DFT results

1. S<sub>3</sub>Sr<sub>2</sub>Zn [No. 62], under biaxial strain of +2.4% in the (001) plane: PBE volume 24.8 A^3/atom
2. Sr3Ru2O7 [I4/mmm], -1.5% biaxial strain in the (100) plane: PBE calculated bandgap 0.00 eV
3. ordered InP<sub>0.5</sub>As<sub>0.5</sub> [No. 115], external pressure of 4 GPa: PBE volume 26.2 A^3/atom
4. Cl<sub>3</sub>HRb<sub>4</sub> [No. 74]: HSE06 calculated bandgap 4.55 eV
5. Al<sub>2</sub>BaO<sub>6</sub>Ti [No. 155], external pressure of 4.5 GPa: PET-OMat-S+D3(BJ) (machine-learned potential) volume 10.6 A^3/atom
6. BCd<sub>2</sub>LaRu<sub>2</sub> [No. 123], (001) biaxial strain, ε<sub>∥</sub> = +4.5%, ε<sub>⊥</sub> = 0: optB88-vdW density of states within about 0.2 eV of the Fermi energy 0.690 states/eV per atom, E(ε) − E(0) 61.93 meV per atom, average in-plane normal stress (+ tensile, − compressive) 10.44 GPa
7. 2H-silver indium oxide [No. 194], under biaxial strain of -2% in the (0001) plane: PBE a-axis lattice constant 3.273 angstrom, lattice parameter c 12.86 angstrom, theoretical density 7.090 g/cm3, average nearest-neighbor distance 2.124 angstrom, shortest O nearest-neighbour distance 2.100 angstrom, longest center-to-vertex distance in the O coordination polyhedron 2.194 angstrom
8. GaS (gallium(II) sulfide), 2D form, under an in-plane biaxial strain of +1.2%: r²SCAN electron affinity 3.74 eV
9. BiO<sub>8</sub>Tl<sub>3</sub>V<sub>2</sub> [No. 164]: PBE+U net magnetic moment μ 0.00 Bohr magnetons per atom
10. ordered W<sub>0.5</sub>Mo<sub>0.5</sub>Se<sub>2</sub>, 2D form: PBE electron affinity 3.62 eV
11. AuCuSb<sub>4</sub>Y<sub>2</sub> [No. 115], (001) biaxial strain, ε<sub>∥</sub> = +3%, ε<sub>⊥</sub> = 0: PET-MAD-S 1.6 (machine-learned potential) E(ε) − E(0) 21.47 meV per atom, average in-plane normal stress (+ tensile, − compressive) 4.543 GPa
12. δ-hafnium nitride: PBEsol E<sub>f</sub> -1.95 eV atom⁻¹ [measured: formation enthalpy = -369.4 kJ/mol (NaCl type)]
13. AgK<sub>2</sub>Sb [No. 63]: mBJ conduction-band effective mass 0.52 m0
14. Ge<sub>2</sub>Sc<sub>2</sub>Te<sub>5</sub> [No. 156], ordered, space group P3m1, 36% unlike pairs: rev-vdW-DF2 E<sub>f</sub> -0.70 eV atom⁻¹
15. CuH4VO4 [P-1]: LDA+U net magnetic moment μ 0.20 Bohr magnetons per atom
16. ordered Ag<sub>2</sub>Sb<sub>0.5</sub>As<sub>0.5</sub> [No. 99], uniaxial strain ε = +1.5% along [100]: PBEsol density of states within about 0.2 eV of the Fermi energy 0.422 states/eV per atom
17. FeMgO<sub>2</sub> [No. 166]: PBEsol net magnetic moment μ 1.00 Bohr magnetons per atom
18. BeGa<sub>2</sub>O<sub>4</sub> [No. 11], (001) biaxial strain, ε<sub>∥</sub> = +3.6%, ε<sub>⊥</sub> = 0: r²SCAN E(ε) − E(0) 30.41 meV per atom, average in-plane normal stress (+ tensile, − compressive) 11.25 GPa
19. O<sub>6</sub>SnSrTi<sub>2</sub> [No. 123]: PBE calculated bandgap 1.54 eV
20. GeSi4 [R3m], -2.25% uniaxial strain along [11-20], other dimensions held: PBEsol E(ε) − E(0) 5.917 meV per atom, uniaxial stress (tension positive) -4.156 GPa
21. Se<sub>3</sub>ThZn [No. 63]: SevenNet-l3i5 (machine-learned potential) isotropic shear modulus μ (Hill approximation) 21.44 GPa, E<sub>Hill</sub> 58.16 GPa, Poisson's ratio from the Hill-averaged bulk and shear moduli 0.356, polycrystalline longitudinal sound velocity 3.619 km s⁻¹, v<sub>t</sub> (polycrystal) 1.709 km s⁻¹, elastic Debye temperature θ<sub>D</sub> 198.0 K
22. ordered MnS<sub>0.5</sub>Se<sub>0.5</sub> [No. 11]: PBE theoretical density 5.037 g/cm3, average nearest-neighbor distance 2.595 angstrom, a-axis lattice constant 6.420 angstrom, b lattice parameter 3.725 angstrom, lattice parameter c 6.468 angstrom, conventional-cell β 109.7 deg
23. L11 NiCu [R-3m]: SevenNet-0 (machine-learned potential) E<sub>f</sub> 0.02 eV atom⁻¹
24. Nb<sub>2</sub>O<sub>5</sub> (niobium(V) oxide) [No. 11], uniaxial strain ε = -2.4% along [100]: PBE+D3(BJ) volume 12.7 A^3/atom [measured: unstrained Nb2O5 (C2/c): volume = 11.91 Å³/atom (diffraction)]